When the neutral point defect V_O in trigonal SiO2 (P3121, #152) (simulation box of 27 atoms) is calculated with DFT-LDA, the average nearest-neighbor outward relaxation at the defect site is -0.311 Å and the largest displacement of a host atom is 0.669 Å.
We ran r²SCAN on a (110)-oriented surface of tetra-auricupride (AuCu) (film 12.3 angstroms in thickness) (remark: doubtful: it includes the strain energy of another functional's geometry) and found that its surface energy is 1.3 J/m2.
When In2GaAlAs4 (Pm) is calculated with GGA-PBE, the ρ is 4.893 g cm⁻³, the mean nearest-neighbor separation is 2.536 Å, the unit-cell edge length a is 6.940 Å, the cell parameter along the b axis is 4.205 Å, the lattice parameter c is 7.281 Å and the angle between the a and c axes of the conventional cell is 90.01 degrees.
When the point defect Cu_Fe (12-fold site) in tetragonal Fe2As (P4/nmm, #129) (1-in-16 replacement) is calculated with GGA-PBEsol, the substitution energy is 0.7 eV.
We ran r²SCAN+SOC on Lu substituting for Y in YAl2 (Fd-3m) (1 in 8) (remark: doubtful) and found that its DOS within ~0.4 eV of EF is 0.452 states/eV per atom.
When orthorhombic In2SeS (Pmn21, #31) is calculated with PBEsol+D3, the mh* (harmonic average over directions) is 0.288 m_e.
We ran MACE-MPA-0 (machine-learned potential) on triclinic Li4Sc2BiSbS8 (P-1, #2) and found that its Voigt–Reuss–Hill shear modulus is 25.21 GPa, its Young's modulus (Voigt–Reuss–Hill average) is 64.28 GPa, its highest zone-center phonon frequency of the computed cell is 302.4 cm⁻¹ and its enthalpy of mixing ΔH_mix from the C2/m end members Li2ScBiS4 and Li2ScSbS4 is -0.436 meV atom⁻¹.
We ran GGA-PBE on the (100) surface of InAgTe2 (P-421m) (7.3 Å film) and found that its mean nearest-neighbor separation is 2.759 Å, its extent of the slab's atomic coordinates along the surface normal is 6.953 Å and its shortest interatomic distance d_min is 2.717 Å.
When the (100) surface of RuCoGeSi (P21) (9.2 Å film) is calculated with DFT-LDA, the computed bandgap energy is 0.0 eV.
When rock-salt BaSe(001) surface (Fm-3m, #225) (film 6.7 angstroms in thickness) is calculated with PBE0@PBE, the computed bandgap energy is 3.7 eV. When bulk BaSe (Fm-3m) is measured, the band gap is 3.6 eV.
We ran DFT-LDA on ilmenite-type MgSnO3(0001) surface (R-3, #148) (film 9.4 angstroms in thickness) and found that its surface energy is 1.2 J/m2.
When a neutral Ni vacancy (next to 7 Fe and 5 Ni) in NiFe (Fmmm) (32-atom cell) is calculated with r²SCAN, the DOS within ~0.4 eV of EF is 0.709 states/eV per atom, the spin polarisation in the vicinity of the Fermi level is -61.30 %, the total spin magnetic moment of the cell is 54.8 Bohr magnetons and the maximum local spin moment is 2.998 Bohr magnetons.
We ran SevenNet-l3i5 (machine-learned potential) on the neutral point defect V_Br in tetragonal SrHBr (P4/nmm, #129) (24-atom cell, chemical potentials of the pure elements) and found that its formation energy is 3.1 eV.
We ran PBE+D3(BJ) on a 2D slab of brucite (MgH2O2) (1 ML) and found that its cleaving energy is 0.6 J/m2.
When cubic Pb4TeS3 (Pm-3m, #221) is calculated with PW91, the cell volume per atom is 29 Å³/atom.
We ran PET-OMat-S (machine-learned potential) on monoclinic Hf4AuZn(100) surface (C2/m, #12) (film 22.7 angstroms in thickness) and found that its surface energy is 2.1 J/m2.
When the neutral point defect P_i in trigonal GaAl2PAs2 (P3m1, #156) (24-atom cell, chemical potentials of the pure elements) is calculated with PBEsol+D3(BJ) (remark: doubtful: it includes the strain energy of another functional's geometry), the formation energy is 2.7 eV.
When rhombohedral YInAl2N4(11-20) surface (R3m, #160) (film 4.7 angstroms in thickness) is calculated with GGA-PBE, the CBM depth below vacuum is 3.1 eV.
When the neutral point defect V_S (site 3 of 3) in trigonal Nb2W2S3Se5 (P3m1, #156) (36-atom cell, chemical potentials of the pure elements) is calculated with rev-vdW-DF2 (remark: doubtful: it includes the strain energy of another functional's geometry), the formation energy is 3.0 eV.
When hexagonal HfFeGe (P-62m, #189) is calculated with GGA-PBEsol, the ΔHf is -0.6 eV per atom.
When hexagonal TaMoCN(11-20) surface (P-6m2, #187) (film 5.8 angstroms in thickness) is calculated with r²SCAN, the DOS within ~0.2 eV of EF is 0.461 states/eV per atom.
When hexagonal TaNbN2(11-20) surface (P-6m2, #187) (film 5.9 angstroms in thickness) is calculated with r²SCAN (remark: doubtful: it includes the strain energy of another functional's geometry), the surface energy is 3.2 J/m2.
We ran GGA-PBEsol on rock-salt TiC(001) surface (film 12.9 angstroms in thickness) and found that its mean nearest-neighbor separation is 2.108 Å, its extent of the slab's atomic coordinates along the surface normal is 10.81 Å and its shortest interatomic distance d_min is 2.062 Å.
When rhombohedral HfSn2S6 (R-3, #148) is calculated with PBE+D3(BJ), the cell volume per atom is 23 Å³/atom.
When the neutral point defect Co_i in rhombohedral CoNiSi4 (R-3m, #166) (24-atom cell, chemical potentials of the pure elements) is calculated with SevenNet-0 (machine-learned potential), the formation energy is 0.2 eV.
When the point defect Te_I in hexagonal InVP2I2 (P-6m2, #187) (1-in-8 replacement) is calculated with PBE+D3(BJ) (remark: doubtful), the lattice parameter c is 12.36 Å.
We ran r²SCAN+rVV10+SOC on orthorhombic TiNbB2(010) surface (Amm2, #38) (film 8.2 angstroms in thickness) and found that its computed bandgap energy is 0.0 eV.
When hexagonal AlB2(10-11) surface (P6/mmm, #191) (film 12.2 angstroms in thickness) is calculated with r²SCAN, the DOS within ~0.2 eV of EF is 0.095 states/eV per atom.
When orthorhombic PtPdSi2(010) surface (Pmc21, #26) (film 12.0 angstroms in thickness) is calculated with PET-OMAD-S (machine-learned potential), the surface energy is 2.1 J/m2.
When tetragonal CdIn2Se4(101) surface (I-42m, #121) (film 10.4 angstroms in thickness) is calculated with HSE06@PBE, the computed bandgap energy is 1.8 eV. Measurements on bulk CdIn2Se4 (P-42m) find a band gap of 1.55 eV (photocurrent spectral response in a photoelectrochemical cell).
We ran MACE-MPA-0 (machine-learned potential) on the neutral point defect V_Ge in a sheet of GeSb2S4 (28-atom cell, chemical potentials of the pure elements) (remark: doubtful: it includes the strain energy of another functional's geometry) and found that its formation energy is 0.6 eV.
We ran PBE+D3(BJ) on B2 CsI(110) surface (film 6.4 angstroms in thickness) and found that its CBM depth below vacuum is 1.5 eV. Measurements on CsI (Pm-3m) find an electron affinity of 0.1 eV.